Computed values

formula; symmetry; case; experiment; method; remark; result
tetragonal CuSnO2; No. 99; 2D sheet, 4 layers; -; LDA+U; doubtful; DOS within ~0.2 eV of EF 0.364 states/eV per atom
trigonal Ti2HfCN2(10-10) slab; No. 164; 5.4 Å film; -; optB88-vdW; -; DOS within ~0.2 eV of EF 0.549 states/eV per atom
trigonal MoSi3C4(11-20) slab; No. 156; 7.7 Å film; -; PBEsol; -; DOS within ~0.2 eV of EF 0.265 states/eV per atom
tetragonal SrRu2As2(1 0 0) slab; No. 139; 8.3 Å film; -; r2SCAN; -; DOS within ~0.2 eV of EF 0.693 states/eV per atom
NiB; -; (001) film, about 9 Å thick, with P for the outermost B; -; revPBE; -; DOS within ~0.2 eV of EF 0.314 states/eV per atom
orthorhombic MnNiP(0 1 0) slab; No. 62; 3.4 Å film; -; PBE; -; "DOS within ~0.2 eV of EF 0.711 states/eV per atom; spin polarisation in the vicinity of the Fermi level -13.99 %; highest spin magnetic moment among all atomic sites 3.268 μB"
vanadium(IV) oxide; -; film with its surfaces parallel to the (100) planes, about 9 Å thick, with S for the outermost O; -; PBE; -; "DOS within ~0.2 eV of EF 0.381 states/eV per atom; spin polarisation in the vicinity of the Fermi level 86.01 %; highest spin magnetic moment among all atomic sites 1.415 μB"
orthorhombic PtPdSi2(0 1 0) slab; No. 26; 17.8 Å film; -; LDA; -; DOS within ~0.2 eV of EF 0.427 states/eV per atom
orthorhombic ordered Zr0.5Ti0.5Ge(0 1 0) slab; No. 38; 3.9 Å film; -; PBE; -; DOS within ~0.2 eV of EF 1.261 states/eV per atom
hcp elemental lead(10-10) slab; -; 9.0 Å film; -; r2SCAN; -; DOS within ~0.2 eV of EF 0.577 states/eV per atom
fcc platinum(1 1 0) slab; -; 9.8 Å film; -; PBEsol; -; DOS within ~0.2 eV of EF 1.923 states/eV per atom
hexagonal barium silicide(11-20) slab; No. 191; 8.2 Å film; -; r²SCAN+SOC; doubtful; DOS within ~0.2 eV of EF 0.357 states/eV per atom
MnP-type ruthenium monoarsenide(0 0 1) slab; -; 6.3 Å film; -; LDA; -; DOS within ~0.2 eV of EF 0.812 states/eV per atom
HoBi; Fm-3m; -; ordered moment 10.3 μB (tetragonally distorted rock-salt, antiferromagnetic, single crystal, for Ho, single-crystal neutron diffraction refinement); PBE+U; -; "DOS within ~0.2 eV of EF 1.525 states/eV per atom; average vF 1.440 10⁵ m/s; spin polarisation in the vicinity of the Fermi level -78.15 %; highest spin magnetic moment among all atomic sites 3.725 μB"
monoclinic NiCu2(1 0 0) slab; No. 12; 15.2 Å film; -; PBE; -; DOS within ~0.2 eV of EF 0.860 states/eV per atom
RuIrSi2; -; (110) film, about 15 Å thick; -; r2SCAN; -; DOS within ~0.2 eV of EF 0.426 states/eV per atom